Simulation summary

PtMg (Pm3̄m) by r²SCAN → ΔEf -0.88 eV per atom [experimental value: PtMg (P213): formation enthalpy = -157 kJ/mol (give or take 0.022, at 298 K, by solution calorimetry)]
ThPb₃Na₂Se₆ (C2/m) by r2SCAN+rVV10 → effective mass of holes at an angle of 14° to [101] 0.32 m₀, effective mass of holes at an angle of 15° to [101̄] 0.59 m₀, b-axis hole effective mass 0.79 m₀
FeTi₂As (P2₁/m) by r²SCAN → average volume per atom 15.2 A^3/atom
h-MnYbO₃ by r2SCAN+U → absolute difference between majority- and minority-spin VBM energies 0.02 eV, conduction band edge splitting ΔEc between spin channels 0.51 eV
Ru₂TmGe₂ (I4/mmm) by r²SCAN → Ru–Ge nearest-neighbor distance 2.41 angstrom, Tm–Ru nearest-neighbor distance 3.22 angstrom
LaSc2S3 (P-3m1) by r²SCAN → unscreened Drude plasma energy 5.34 eV, unscreened plasma energy (minimum over polarisation directions) 5.20 eV, position of the lowest plasmon resonance 2.60 eV, spectral width of the transmission window above the plasmon 0.00 eV, −Re(ε)/Im(ε) at a wavelength of 633 nm 2.5, total solar absorptance of an opaque surface 32 %
InCuF₆ (C2/m) by r2SCAN+rVV10 → in-plane me* 12 m₀, electron density-of-states effective mass 17 m₀, Nc at 300 K 1.8e+21 cm⁻³, energy distance to the next-lowest conduction band with the same spin orientation 0.00 eV, hole mass 11 m₀, hole effective mass parallel to the layers 38 m₀
Ga₁₀Si₂O₁₉ (Cmc2₁) by r2SCAN shifted to the HSE06 gap → refractive index n (λ → ∞) 1.74, optical dielectric constant 3.04, 589 nm refractive index 1.77, static electronic birefringence 0.009, birefringence Δn at 589 nm 0.008, Vd 48